Calculations on Ag₂MnCoO₃ in P2₁2₁2₁ with PBE+U yield a largest spin moment on one atom of 4.540 μB.
Calculations on Rb₂MnS₂ in Ibam (lattice parameters set to Rb₂MnSe₂ values) with PBEsol yield a largest spin moment on one atom of 4.474 μB.
Calculations on KCo₃Al₈O₁₇ in R3m with r²SCAN yield a largest spin moment on one atom of 0.000 μB.
With HSE03, we obtain for Cu₂FeSnSe₄ (CFTSe) in I4̄2m a largest spin moment on one atom of 3.340 μB.
With HSE06, we obtain for a 2D sheet of Cr₃Se₄ (uniaxial strain εxx = +2%, x ∥ shortest lattice vector) (remark: doubtful: the cells may be in different spin or electronic states, so their differences needn't come from the stated change) a largest spin moment on one atom of 3.637 μB.
With PBEsol, we obtain for CoNi3O4 in P2/m (-1.5% uniaxial strain along [100]) a largest spin moment on one atom of 2.296 μB, an energy relative to the unstrained cell of 1.039 meV/atom and a uniaxial stress, positive in tension of -2.307 GPa.
With PBE, we obtain for Mo₄MnSi₃ in I4/mcm a largest spin moment on one atom of 2.010 μB.
Calculations on a 2D sheet of NiAsS₃ (lattice parameters set to NiPS₃ values) with revPBE yield a largest spin moment on one atom of 1.213 μB.
Calculations on Sr₂HfMnO₆ in P4/mmm (uniaxial [001] strain of -3%) with TPSS (remark: not the ground state) yield a largest spin moment on one atom of 2.458 μB.
Calculations on LiFeNb₂O₆ in Pmm2 (pressure: 8 GPa) with HSE06 yield a largest spin moment on one atom of 3.532 μB.
Calculations on a sheet of CrAsS4 (+1.5% biaxial strain in its plane) with PBE (remark: not the ground state) yield a largest spin moment on one atom of 3.158 μB.
Calculations on CuGe₂Sn₃O₆ in P4mm with rev-vdW-DF2 yield a largest spin moment on one atom of 0.090 μB.
Calculations on layered Li₂MnO₃ with LAK (remark: not the ground state) yield a largest spin moment on one atom of 2.880 μB. In experiments on it, the ordered moment is 2.29 μB (monoclinic layered honeycomb, single crystal, for Mn, 10 K, single-crystal neutron diffraction).
Calculations on ErNbO₄ (erbium niobate) in Cmmm with PBEsol yield a largest spin moment on one atom of 2.868 μB.
Calculations on KIn2CrF10 in Pmma with r²SCAN yield a largest spin moment on one atom of 2.880 μB.
With r²SCAN, we obtain for Mn₂Pb₃O₈ in C2 a largest spin moment on one atom of 1.760 μB.
Calculations on NaZnVF₆ in P4₂nm with r²SCAN yield a largest spin moment on one atom of 1.860 μB.
With PBE+U, we obtain for CuMnTi₂F₁₁ in C2/m a largest spin moment on one atom of 4.670 μB.
With LDA+U, we obtain for α-iron(II) sulfate a largest spin moment on one atom of 3.799 μB. In experiments on FeSO4 (Cmcm), the ordered moment is 4.1 μB (orthorhombic, for Fe, 4.2 K).
Calculations on LaGd₃O₆ in Pm with r²SCAN yield a largest spin moment on one atom of 6.848 μB.
With PBE+U, we obtain for ordered EuCd₀.₄Zn₀.₆ in P4/mmm a largest spin moment on one atom of 6.760 μB.
Calculations on Cr2O3 in R-3c (-3% biaxial strain in the (0001) plane, other dimensions held) with PBEsol yield a largest spin moment on one atom of 2.290 μB, an energy relative to the unstrained cell of 25.56 meV/atom and a mean in-plane stress, positive in tension of -14.68 GPa. In the lab, unstrained Cr2O3 (corundum, R-3c) shows an ordered moment of 2.76 μB (for Cr, extrapolated to 0 K).
With PBE, we obtain for Pb₃Cu₃Sb₂WO₁₄ in P321 a largest spin moment on one atom of 0.605 μB.
With PBE, we obtain for Fe3Cd9Si in P63/mmc a largest spin moment on one atom of 2.240 μB.
With RPBE, we obtain for MnGeO₃ (manganese metagermanate) in R3c a largest spin moment on one atom of 4.414 μB. When MnGeO3 (orthopyroxene (enstatite type), Pbca) is measured, the ordered moment is 4.27 μB (for Mn, 1.1 K, second Mn sublattice, neutron diffraction).
With vdW-DF-cx, we obtain for Na4CuPdF8 in P-1 (-1.6% biaxial strain in the (100) plane) a largest spin moment on one atom of 0.674 μB.
With PBEsol, we obtain for MgCoO2 in Pmc21 (-1.5% biaxial strain in the (001) plane) a largest spin moment on one atom of 2.264 μB, an energy relative to the unstrained cell of 3.056 meV/atom and a mean in-plane stress, positive in tension of -2.698 GPa.
Calculations on cubic cesium manganese fluoride in Pm3̄m with LDA+U yield a largest spin moment on one atom of 4.661 μB. When it is measured, the ordered moment is 4.77 μB (for Mn, 10 K, neutron powder diffraction).
With revPBE, we obtain for EuZn₂PAs in P3m1 a largest spin moment on one atom of 6.748 μB.
With PBE, we obtain for LaCeBr₆ in P6̄ (uniaxial [112̄0] strain of +2%) a largest spin moment on one atom of 0.957 μB, an energy relative to the unstrained cell of 0.588 meV/atom and a uniaxial stress, positive in tension of 0.341 GPa.
With revPBE, we obtain for Ca₂TiMnO₆ in P4/mmm (remark: not the ground state) a largest spin moment on one atom of 2.265 μB.
Calculations on Cu₂CoInF₇ in Imma with r²SCAN yield a largest spin moment on one atom of 2.770 μB.